DFT results

rock salt strontium polonide / HSE06 / volume: 40 Å³ per atom [observed: volume = 39.23 Å³/atom (diffraction)]
SrMn2F6 [P-31m] / PET-OMat-S (machine-learned potential) / volume: 16 Å³ per atom